Calculated properties

Compound & Symmetry & Case & Functional & Work function φ [eV] & experimental value \\
\hline
(110)-oriented tetragonal Ni$_{2}$Cu$_{3}$ surface & I4/mmm, no. 139 & 7.0 Å slab & PBE & 4.64 & - \\
(001)-oriented orthorhombic TiTa$_{2}$Si$_{6}$ surface & C222, no. 21 & 19.7 Å slab & vdW-DF2 & 4.05 & - \\
(010)-oriented o-ZrRuP surface & - & 3.9 Å slab & r2SCAN & 3.98 & - \\
FeB & Pnma & (001) surface, 4.0 Å film & LDA & 4.94 & FeB (Pnma): work function 3.6 eV \\
Cu & Fm-3m & (311) surface, 4.3 Å film & PBEsol & 4.48 & work function 4.42 eV ((311) face) \\
delafossite PdCoO2 & R-3m & (11-20) surface, 7.0 Å film & PBE & 4.48 & PdCoO2 (R-3m): work function 7.8 eV (single crystal, (0001) face, scanning tunnelling microscopy) \\
BiInSe$_{3}$ & - & neutral In vacancy ($\mathrm{V_{In}}$) in a sheet, periodic cell with 20 atoms & PBE+D3(BJ) & 6.05 & - \\
Ni2B & I4/mcm & (100) surface, 9.8 Å film & WC & 4.48 & - \\